Computed values

compound & symmetry & method & average volume per atom [A^3/atom] & measured \\
\hline
Be$_3$CdZn$_3$S$_7$ & R3m & r²SCAN+D3(BJ)-ATM & 18 & - \\
β-hafnium nitride bromide & - & rVV10 & 19 & HfNBr (Pmmn): volume 21.12 Å³/atom (diffraction) \\
CoPtCu & Imm2 & PET-OMat-S (machine-learned potential) & 13 & - \\
cubic dicalcium silicide & - & PET-OMat-S (machine-learned potential) & 31 & - \\
AuIn$_3$As$_2$Te$_2$ & P$\bar{4}$m2 & HISS & 30 & - \\
TlIn$_4$Br$_3$I$_2$ & C2/m & PBEsol & 36 & - \\
SnPbZn$_2$SeTe$_3$ & Pm & LDA & 29 & - \\
Hg2SnGeAs4 & I-42m & TM & 27 & - \\